In the lab, unstrained TiAg (P4/mmm) shows a volume of 17.17 Å³/atom (diffraction). At the PET-MAD-S 1.6 (machine-learned potential) level, B11 TiAg (space group P4/nmm) (+1.5% uniaxial strain along [001]) shows a cell volume per atom of 17.3 A^3/atom.
Experiment gives ScAlO3 (perovskite, Pnma) a shear modulus of 140 GPa (isotropic aggregate value). At the PBEsol level, ScAlO3 (space group R3m) shows a direction-averaged hole mass mh (harmonic mean) of 0.878 m_e, a shear modulus (VRH average) of 96.94 GPa, an aggregate Young's modulus Y (VRH) of 251.3 GPa, an elastic modulus C11 of 321.2 GPa and an elastic modulus C12 of 154.5 GPa.
At the r²SCAN+D3(BJ) level, orthorhombic GaAlAsSb (space group Pmm2, No. 25) shows a shear modulus (VRH average) of 39.15 GPa, an aggregate Young's modulus Y (VRH) of 98.07 GPa, a Poisson's ratio from the Hill-averaged bulk and shear moduli of 0.252, an empirically estimated Vickers hardness of 5.912 GPa and a longitudinal sound velocity vl (polycrystalline) of 4.977 km s⁻¹.
According to PBE+U, a sheet of HfTiAs2Br2 (remark: doubtful) has a conduction band minimum below the vacuum level of 3.66 eV.
Measurements on LiIrF6 (R-3) find a volume of 12.60 Å³/atom (diffraction). According to SevenNet-l3i5 (machine-learned potential), rhombohedral LiIrF₆ (space group R3̄, No. 148) has a cell volume per atom of 14.0 A^3/atom.
At the WC level, monoclinic Co₃ZnF₈ (space group P2/m, No. 10) (+3% [010] uniaxial strain) shows a calculated VBM–CBM gap of 0.36 eV.
According to PBE, Mn2HgSn (space group Pmmm) (+4.5% biaxial strain in the (100) plane, other dimensions held) (remark: doubtful) has an elastic strain energy of 31.62 meV/atom.
According to WC, cubic MoO₂ (space group Fd3̄m, No. 227) has a calculated VBM–CBM gap of 0.00 eV.
According to PBE, O3-NaCoO₂ (at 10 GPa) (remark: doubtful) has an electron effective mass m* of 1.13 m_e.
According to r²SCAN+rVV10, rhombohedral Zr₂TaNb₂N₅ (space group R3m, No. 160) (remark: doubtful: it includes the strain energy of another functional's geometry) has a ΔEf of -1.54 eV/atom.
According to HSE06, rhombohedral LuScB₂S₆ (space group R3̄, No. 148) has a calculated minimum direct band gap of 3.206 eV.
At the optB86b-vdW level, cubic Al₄PN₃ (space group P4̄3m, No. 215) shows a shear modulus (VRH average) of 84.82 GPa, an aggregate Young's modulus Y (VRH) of 214.8 GPa, an elastic modulus C11 of 224.1 GPa, an elastic modulus C12 of 117.8 GPa, an elastic modulus C44 of 116.0 GPa and a Poisson's ratio from the Hill-averaged bulk and shear moduli of 0.266.
According to PET-OMat-S (machine-learned potential), rhombohedral TiNbH₄ (space group R3̄m, No. 166) has a shear modulus (VRH average) of 38.29 GPa, an aggregate Young's modulus Y (VRH) of 106.3 GPa, an elastic modulus C11 of 224.6 GPa, an elastic modulus C12 of 121.7 GPa, an elastic modulus C13 of 128.6 GPa and an elastic modulus C33 of 209.9 GPa.
At the PET-OMat-S (machine-learned potential) level, trigonal NbW₂C₂N (space group P3m1, No. 156) (+3% biaxial strain in (0001), no Poisson relaxation) shows an elastic strain energy of 47.76 meV/atom and a half-trace of the in-plane stress tensor (compression negative) of 21.98 GPa.
According to AM05, tetragonal Ag₂CuGa (space group P4/mmm, No. 123) (at 16 GPa) has an average DOS within approximately ±0.2 eV of the Fermi level of 0.277 states/eV per atom.
According to PBEsol, monoclinic Cd₄S₂TeSe (space group Pm, No. 6) (Pm chemical order, 46% hetero-pairs) has a cell volume per atom of 27.8 A^3/atom.
According to PET-OMat-S (machine-learned potential), tetragonal Ba₂In₂MnO₆ (space group I4/mmm, No. 139) (remark: without LO-TO splitting) has a highest phonon wavenumber at q = 0 (without LO–TO splitting) of 609 cm⁻¹.
At the rev-vdW-DF2 level, monoclinic AlB₂N₃ (space group C2/m, No. 12) shows a ΔEf of -1.03 eV/atom.
According to PBEsol, monoclinic La₂TaSbO₈ (space group Cm, No. 8) (-1% (010) biaxial strain) (remark: doubtful) has a direction-averaged hole mass mh (harmonic mean) of 2.495 m_e.
Experimentally, unstrained SiC (6H, P63mc) has a band gap of 2.9 eV (300 K, indirect). At the GW (G0W0@PBEsol) level, trigonal SiC (space group P3m1, No. 156) (+1.5% (0001) biaxial strain) shows a calculated VBM–CBM gap of 2.56 eV.
According to MACE-MPA-0+D3(BJ) (machine-learned potential), stannite-type Cu₂ZnSnS₄ (+0.8% [001] uniaxial strain) has an elastic strain energy of 0.160 meV/atom and an axial stress under uniaxial loading (tensile positive) of 0.322 GPa.
At the HSE06 level, a 2D form of SnTe shows a conduction band minimum below the vacuum level of 3.96 eV.
At the PBEsol level, trigonal ordered Sn₀.₂Si₀.₈C (space group P3m1, No. 156) (ε = +4.5% along [112̄0], all other strain components zero) shows an electron effective mass m* of 0.44 m_e.
At the rev-vdW-DF2 level, hexagonal WAsBr (space group P6̄m2, No. 187) (remark: doubtful: it includes the strain energy of another functional's geometry) shows a ΔEf of 0.19 eV/atom.
At the LDA level, trigonal CaGaGeH (space group P3m1, No. 156) shows a lowest zone-centre optic mode frequency (negative when imaginary) of 154.7 cm⁻¹.
When Mg2PtSi (P63/mmc) is measured, the volume is 16.73 Å³/atom (diffraction). At the LDA level, hexagonal Mg₂PtSi (space group P6₃/mmc, No. 194) shows a cell volume per atom of 16.4 A^3/atom.
At the PET-MAD-S 1.6 (machine-learned potential) level, tetragonal ordered Ge₂.₅Sn₀.₅N₄ (space group I4̄, No. 82) shows a cell volume per atom of 11.9 A^3/atom.
In experiments on CdTe (F-43m), the Debye temperature is 160 K (calorimetric, limit T to 0 K). In experiments on CdTe (zincblende, F-43m), the transverse speed of sound is 1.7 km/s (300 K). According to PBE, hexagonal CdTe (space group P6₃/mmc, No. 194) has a polycrystalline shear wave velocity of 1.044 km s⁻¹ and a Debye temperature ΘD from the average sound velocity of 114.8 K.
According to HSE06@PBE, BaH2 (space group Pnma) (+2.4% uniaxial strain along [100]) has a calculated VBM–CBM gap of 3.77 eV.
At the PBE+D3(BJ) level, trigonal WMoS₃Se (space group P3m1, No. 156) shows a direction-averaged hole mass mh (harmonic mean) of 0.733 m_e.
At the LDA level, PtPdSi2 (space group Pmn21) (+1.6% biaxial strain in the (001) plane) shows an average DOS within approximately ±0.2 eV of the Fermi level of 0.228 states/eV per atom, an elastic strain energy of 6.197 meV/atom and a half-trace of the in-plane stress tensor (compression negative) of 4.164 GPa.
At the PBE level, MgZnO2 (space group P3m1) shows a direction-averaged hole mass mh (harmonic mean) of 0.857 m_e.